[r²SCAN, intrinsic part, bands filled at 300 K] TiWN2 [P4/mmm, #123]: unconventional spin Hall conductivity (r²SCAN, spin polarisation along the spin flow) = 193 ħ/e S/cm, spin Hall conductivity (r2SCAN) = -222 ħ/e S/cm
[r²SCAN+rVV10] RhIrSe3 [R-3, #148]: V/N = 18.9 Å^3/atom
[r²SCAN] Zr5Al2SiN [I4/mcm, #140]: V/N = 18.9 Å^3/atom
[r²SCAN] Rb2CdZn2GeTe6 [P212121, #19]: r2SCAN Boltzmann-transport lattice thermal conductivity κl along the best-conducting direction at 300 K = 0.68 W m-1 K-1
[r²SCAN] KAgTa2Si4O14 (010) surface [Pc, #7]: ionization potential (IP) = 6.63 eV
[HSE] Bi2GeO5 [Cmc21, #36]: V/N = 14.9 Å^3/atom; vs experimental value: volume = 14.46 Å³/atom (diffraction)
[HSE] BPH4 [P212121, #19]: calculated smallest direct gap = 6.38 eV
[the Bethe-Salpeter equation (on r²SCAN's bands)] Ca3YCoHf5Ti6O28 [P1, #1]: Bethe-Salpeter binding energy Eb of the first singlet exciton = 1.702 eV, E(first non-dark singlet) − E(S1) = 93 meV, singlet–triplet exchange splitting of the lowest exciton = 649.6 meV
[GGA-PBEsol] Mg3Zr4N7 [I4/mmm, #139], wavelength: 1064, thickness: 10: a* (+ red, − green) = -2, color coordinate b* = -9, CIELAB chroma C*ab = 9, solar-weighted absorptance of a planar surface = 65 %, visible light transmission (VLT) at 10 nm film thickness = 72 %, spectral width of the hyperbolic region = 0.44 eV
[PBE0] Ba7SrCaSi12O15(CN2)6N8 [P1]: static εr = 8.4
[r²SCAN] Al2Si2O7 [Fdd2, #43]: phononic thermal conductivity κph parallel to the crystallographic a axis at 300 K from the BTE at the r2SCAN level = 18.30 W m-1 K-1, phonon thermal conductivity along b at 300 K from r²SCAN Boltzmann transport calculations = 20.71 W m-1 K-1, r2SCAN BTE lattice thermal conductivity along c at 300 K = 26.20 W m-1 K-1, phonon mean free path at 50% cumulative lattice thermal conductivity at 300 K (BTE, r2SCAN) = 147.2 nm, isotopically pure average lattice thermal conductivity at 300 K (r2SCAN, BTE) = 21.78 W m-1 K-1, proportion of heat-carrying phonon scattering due to four-phonon interactions in an r2SCAN BTE calculation at 300 K = 5.3 %
[a calculation of effective masses (r²SCAN on HSE06's structure, without spin-orbit coupling)] Li2GaGeO3N [Pmn21, #31]: splitting between the spin-up and spin-down conduction band minima = 0.00 eV, vertical energy gap from the conduction band edge to the next band up = 2.40 eV, minimum energy spacing between the highest and second-highest valence bands near the band edge = 0.02 eV, mh* along the lightest direction = 1.08 m_e, hole effective mass in the heaviest direction = 21.17 m_e, splitting between the spin-up and spin-down valence band maxima = 0.00 eV
[isotropic Eliashberg theory in r²SCAN] TaNb3C4 [Pm-3m, #221]: superconducting critical temperature Tc from the isotropic Eliashberg equations = 15.1 K
[r²SCAN+U+rVV10] WOF4 (130) surface [I4/m, #87]: E_surf = 0.11 J m⁻²
[r²SCAN] ScCo [Pm-3m, #221]: heat of formation = -0.29 eV per atom
[Meep, on r²SCAN+rVV10 with the gap of HSE06] B6Sb [R-3m]: metalens zone efficiency at 633 nm = 80 %
[phonons alone in r²SCAN, at 300 K] KCo2As2 [I4/mmm, #139]: electron MFP at 300 K from r²SCAN = 10.7 nm
[r²SCAN] Pb3O4 [P42/mbc]: mass per unit volume = 8.64 g cm⁻³, energy relative to the most stable decomposition products = -25 meV per atom, cohesive energy = 3.97 eV per atom; vs experimental value: density = 8.79 g/cm³ (minium), cohesive energy = 3.3927 eV per atom (tetragonal, 0 K)
[r²SCAN+D4] PtSe2 [R-3m]: incompressibility = 41 GPa
[r²SCAN] Sc3ZrC3O [Pm-3m, #221]: lowest principal value of ρe-ph at 300 K from the r2SCAN functional = 19.62 uOhm cm, resistivity anisotropy ρ_max/ρ_min (r2SCAN) = 1.00, r2SCAN electron-phonon resistivity at 77 K in the Ziman approximation = 0.63 uOhm cm, temperature coefficient of resistivity (TCR) due to electron-phonon scattering at 300 K, calculated with r2SCAN = 0.516 % per K, Drude relaxation time at 300 K (r2SCAN) = 12.1 fs, r2SCAN plasma frequency = 4.53 eV
[r²SCAN] Fe3Co9Si4 [Pm-3m, #221]: incompressibility = 238 GPa
[r²SCAN+U] LiVO2 [C2/m, #12]: mass per unit volume = 4.17 g cm⁻³, energy relative to the most stable decomposition products = -26 meV per atom; vs experimental value: LiVO2 (R-3m): density = 4.4 g/cm³
[r²SCAN] Si2OS3 [P-4n2]: heat of formation = -1.29 eV per atom
[HSE] Al2Ge3As4 [P-3m1, #164]: V/N = 23.3 Å^3/atom